| Formula | Space group | Case | Method | Remark | Result | measured |
|---|---|---|---|---|---|---|
| PbGeSTe | R3m, #160 | - | PBEsol | - | volume 26 Å^3/atom | - |
| ordered Ga₀.₇₅In₀.₂₅P | Cm, #8 | - | PBE | - | average distance from the P site to its 4 nearest neighbors 2.436 Å | - |
| VTi₃O₈ | Cm, #8 | - | PBE | doubtful | direction-averaged hole mass m_h (harmonic mean) 4.626 m0 | - |
| Bi₂S₃ | - | two-dimensional structure | PBE | - | CBM depth below vacuum 5.4 eV | - |
| PtTe₂ | P3̄m1, #164 | - | PBE+D3(BJ) | - | crystallographic density D_x 10.33 g/cm3; average nearest-neighbor distance 2.707 Å; a-axis length 4.055 Å; unit cell dimension c 5.086 Å; average distance from the Te site to its 3 nearest neighbors 2.707 Å | density = 10.16 g/cm³ (moncheite), a = 4.025, c = 5.224 Å (trigonal 1T (CdI2 type), single crystal, X-ray diffraction) |
| HgCdSTe | P3m1, #156 | -2% equibiaxial strain in (0001) | PW91 | - | volume 31 Å^3/atom | - |
| BiCuPCl | P3m1, #156 | - | PBE+D3(BJ) | - | volume 21 Å^3/atom | - |
| BiAlCa₄ | P4mm, #99 | - | r²SCAN | - | a-axis length 4.838 Å; unit cell dimension c 8.501 Å; crystallographic density D_x 3.307 g/cm3; average nearest-neighbor distance 3.221 Å | - |